Simulation summary

PBEsol run on ordered In0.5Ga0.5Se0.5Te0.5 in No. 57 finished: calculated band-gap energy = 0.00 eV
r2SCAN run on intermetallic CaCd in No. 221, on the lattice of SrCd finished: calculated band-gap energy = 0.00 eV
revPBE run on vanadium molybdenum nitride (VMo2N3) in No. 164 finished: calculated band-gap energy = 0.00 eV
PBE run on RbCs4F3Br2 in No. 123 finished: calculated band-gap energy = 4.04 eV
rev-vdW-DF2 run on WMoTe4 in P-6m2, -2.25% biaxial strain in the (0001) plane, other dimensions held finished: calculated band-gap energy = 0.63 eV
HSE06@PBE run on AsSbSTe2, free-standing 2D crystal (remark: doubtful: the k-points may have missed a band edge, or a crossing of bands) finished: calculated band-gap energy = 1.42 eV
PBEsol run on omeiite (OsAs2) in Pnnm finished: calculated band-gap energy = 0.55 eV [observed: optical gap = 0.9 eV (at 300 K, by optical reflection, on a polycrystal)]
r2SCAN run on rock-salt magnesium selenide, +2.4% biaxial strain in the (111) plane finished: calculated band-gap energy = 2.21 eV [observed: unstrained MgSe (zincblende, F-43m): band gap = 4.0 eV]
HSE06@PBE run on molybdenum disulphide, free-standing 2D crystal, -0.8% uniaxial strain in its plane, at right angles to a shortest lattice vector finished: calculated band-gap energy = 2.43 eV
r²SCAN0 run on MnCl2 in C2/m finished: calculated band-gap energy = 6.39 eV
HSE06 run on BiSb3Se2Te4, sheet finished: calculated band-gap energy = 1.01 eV
LDA run on BTO in No. 221 finished: calculated band-gap energy = 1.81 eV [observed: band gap = 3.41 eV (thermal gap from high-temperature equilibrium conductivity (above 600 C), conductivity minimum vs PO2)]
r2SCAN run on B2 FeRh in Pm-3m, -1.5% biaxial strain in the (001) plane finished: calculated band-gap energy = 0.00 eV
PBE run on gallium aluminum oxide (GaAlO3) in No. 161, -1.2% biaxial strain in the (0001) plane finished: calculated band-gap energy = 4.15 eV [observed: GaAlO3 (alloy, R-3c): band gap = 6.45 eV (film, XPS energy-loss onset)]
HSE06 run on TiSi3C4 in No. 115 finished: calculated band-gap energy = 1.92 eV
rSCAN run on cubic barium zirconate in No. 221, +2.4% biaxial strain in the (110) plane finished: calculated band-gap energy = 3.41 eV [observed: unstrained BaZrO3 (cubic perovskite, Pm-3m): band gap = 5.3 eV]
PBE run on In2AlAsSb2 in No. 12 finished: calculated band-gap energy = 0.00 eV
LDA run on Al3PAsSb in No. 156 finished: calculated band-gap energy = 0.47 eV
PBE0@PBE run on cesium zinc tin selenide (Cs6ZnSnSe6) in No. 8, on the lattice of Cs6ZnSnS6 finished: calculated band-gap energy = 3.35 eV
r2SCAN run on strontium aluminum titanium oxide (SrAl2TiO6) in No. 123 finished: calculated band-gap energy = 0.55 eV
PBE run on Ta3Ge2Si4 in No. 5, -2% uniaxial strain along [100] finished: calculated band-gap energy = 0.00 eV
PBEsol+D3(BJ) run on ordered In0.75Ga0.25Te0.25Se0.75 in No. 156, -1% uniaxial strain along [0001] finished: calculated band-gap energy = 0.19 eV
optB88-vdW run on Mg2GeZnS4 in No. 99 finished: calculated band-gap energy = 0.00 eV
RPBE+U run on delafossite CuTaN2 in R-3m, -0.8% biaxial strain in the (10-10) plane finished: calculated band-gap energy = 0.83 eV [observed: unstrained CuTaN2 (R-3m): optical gap = 1.5 eV (powder, diffuse reflectance)]